Ag2Se [Cmce] was studied in DFT (LDA), where its transverse speed of sound in a polycrystal equals 1.190 km/s and its elastic Debye temperature equals 151.3 K. Measurements on Ag2Se (P212121) find a Debye temperature of 141 K (298 K).

PtAg5 [P-3m1] was studied in MACE-MPA-0 (machine-learned potential), where its energy of formation equals -0.01 eV per atom.

Fe2Co3Ni3 [Pmc21] (+3.6% shear, axes [001] and [010]) was studied in EAM (force field), where its energy relative to the unstrained cell equals 1.083 meV/atom and its shear stress equals 0.910 GPa.

Within DFT-PBE, LuMn5Sn [Pnma] is found to have an energy of formation of -0.03 eV per atom.

Hf2ZrNbO8 [Cmmm] was studied in DFT-r2SCAN (remark: doubtful), where its density of states within about 0.4 eV of the Fermi level equals 0.326 states/eV per atom.

Pt2Ag2AlAs [P4mm] (-0.5% biaxial strain in the (100) plane) was studied in DFT-PBEsol, where its volume equals 16.8 Å³ per atom.

Within DFT-PBE, NaLaZr2O6 [P4/mmm] (external pressure of 12 GPa) (remark: doubtful) is found to have a hole mass (harmonic mean over directions) of 1.426 m_e.

Within SevenNet-l3i5 (machine-learned potential), MnHfO3 [R3c] (biaxial ε∥ = -0.75%, (0001) plane) is found to have a volume of 12.3 Å³ per atom.

ordered Ga0.5Al1.5O3 [Pm] was studied in DFT-PBEsol, where its shortest distance from O to its first shell of neighbours equals 1.728 Å and its longest distance from O to its first shell of neighbours equals 2.042 Å.

Within MACE-MPA-0 (machine-learned potential), Au2Ag3In3 [Pmm2] (-1.5% axial strain in the [100] direction) is found to have a volume of 20.1 Å³ per atom.

Sn [Pm-3m] was studied in DFT-PBEsol, where its volume equals 28.0 Å³ per atom. Measurements on Sn (I41/amd) find a volume of 27.06 Å³/atom (298 K, diffraction).

Within DFT-r2SCAN, Pb7SSe3Te3 [Cm] is found to have a lattice constant a of 14.09 Å, a lattice constant b of 6.335 Å, a lattice constant c of 9.985 Å, a density of 7.913 g/cm³, a mean distance to the nearest neighbour of 3.039 Å and a β of the conventional cell of 98.30 °.

Within DFT-PBE, YLuAl2O6 [I-42m] is found to have a calculated band gap of 3.83 eV.

Within rSCAN, Sr2ScNbO6 [P4/mmm] (remark: doubtful: it includes the strain energy of another functional's geometry) is found to have an energy of formation of -3.33 eV per atom.

Pb2SnTiO6 [P4/mmm] was studied in BLYP, where its volume equals 13.7 Å³ per atom.

Within DFT-r2SCAN, AuCuAl4 [Cccm] (remark: doubtful: it includes the strain energy of another functional's geometry) is found to have an energy of formation of -0.18 eV per atom.